At the r2SCAN level, Cd₂Hg₃Te₅ (I-4m2, No. 119) (remark: without LO-TO splitting) shows a top zone-centre optical mode of 151 1/cm.
According to PBEsol, O3-sodium cobalt oxide (R-3m, No. 166) (remark: without LO-TO splitting) has a top zone-centre optical mode of 577 1/cm. Measurements on NaCoO2 (R-3m) find a highest zone-centre phonon of 586 cm⁻¹ (powder, Raman scattering).
According to MACE-MPA-0 (machine-learned potential), V₄Cd₅O₁₂ (C2/c, No. 15) (remark: without LO-TO splitting) has a top zone-centre optical mode of 607 1/cm.
According to HSE06, Sc₂YS (R-3m, No. 166) (remark: without LO-TO splitting) has a top zone-centre optical mode of 324 1/cm.
At the r2SCAN level, YOs2Ge2 (I4/mmm) (remark: without LO-TO splitting) shows a top zone-centre optical mode of 272 1/cm.
At the PET-OMat-S (machine-learned potential) level, NbW₂Mo₃Co₇ (R3m, No. 160) (remark: without LO-TO splitting) shows a top zone-centre optical mode of 365 1/cm.
According to PET-MAD-S 1.6 (machine-learned potential), Cu₂In₃Au₂ (C2/m, No. 12) (remark: without LO-TO splitting) has a top zone-centre optical mode of 206 1/cm.
At the PET-OMat-S (machine-learned potential) level, Zr₂HgAl (Amm2, No. 38) (remark: without LO-TO splitting) shows a top zone-centre optical mode of 320 1/cm.
According to r2SCAN, Y₃In₂N₅ (Immm, No. 71) (remark: without LO-TO splitting) has a top zone-centre optical mode of 587 1/cm.
According to MACE-MPA-0 (machine-learned potential), Cu₄CrTe₃Se (Cm, No. 8) (remark: without LO-TO splitting) has a top zone-centre optical mode of 235 1/cm.
At the PBEsol level, Li2HfF6 (P-31m) (at 6 GPa) (remark: without LO-TO splitting) shows a top zone-centre optical mode of 611 1/cm.
At the PBEsol level, HfTi₂PdNi₃P₄ (Pm, No. 6) (remark: without LO-TO splitting) shows a top zone-centre optical mode of 430 1/cm.